Computed values

compound  symmetry  case  method  remark  result  experimental value
K2CdSnCl6  R3  in the K2CdSnBr6 lattice  DD-RSH-CAM  -  computed direct band gap 4.878 eV  -
delafossite ScCuO2  R-3m  -  hybrid DFT (HSE06)  -  electron effective mass m* 0.68 m_0  -
RhCo2Ni8  C2/m  -  PET-OMat-S (machine-learned potential)  -  shear modulus (VRH average) 94.72 GPa; VRH Young's modulus 244.2 GPa; Poisson's ratio (Voigt–Reuss–Hill average) 0.289; longitudinal sound speed in the polycrystalline material 5.841 km s⁻¹; polycrystalline transverse sound velocity 3.183 km s⁻¹; θD from elastic constants 473.2 K  -
ZrNi2Si2  I4/mmm  -1% (001) biaxial strain  DFT-PBEsol  -  cell volume per atom 13.3 Å³/atom  unstrained ZrNi2Si2 (I4/mmm): volume 13.61 Å³/atom (diffraction)
MgSc4Ir2  R-3m  -  DFT (r2SCAN)  -  cell volume per atom 19.7 Å³/atom  -
ZrTaNb6  Amm2  +2.4% shear strain between [001] and [010]  hybrid DFT (HSE06)  -  density of states within about 0.2 eV of the Fermi energy 1.091 states/eV per atom; elastic strain energy 0.850 meV atom⁻¹; shear stress component 0.633 GPa  -
Co7Ni2Cu  P3m1  -2.4% uniaxial strain along [0001]  DFT (r2SCAN)  -  cell length a 2.486 Å; cell length c 19.80 Å; ρ_calc 9.295 g/cc; ⟨dNN⟩ 2.421 Å; min. Ni–1NN distance 2.437 Å; maximum first-shell bond length around nickel 2.486 Å  -
Co4Ni5Pt  Amm2  -  DFT (r2SCAN)  -  magnetization M 1.15 Bohr magnetons per atom  -
MnFe15  Pm-3m  -  OFR2  doubtful: it includes the strain energy of another functional's geometry  heat of formation 0.01 eV/atom  -
V3Se4Te2  P-6m2  -  HSEsol  -  maximum local spin moment 1.428 Bohr magnetons  -
ZrAuGa  P63/mmc  -  PET-OMat-S (machine-learned potential)  -  compression modulus 116 GPa  -
TlYbS2  P63/mmc  -  hybrid DFT (HSE06)  -  compression modulus 50 GPa  -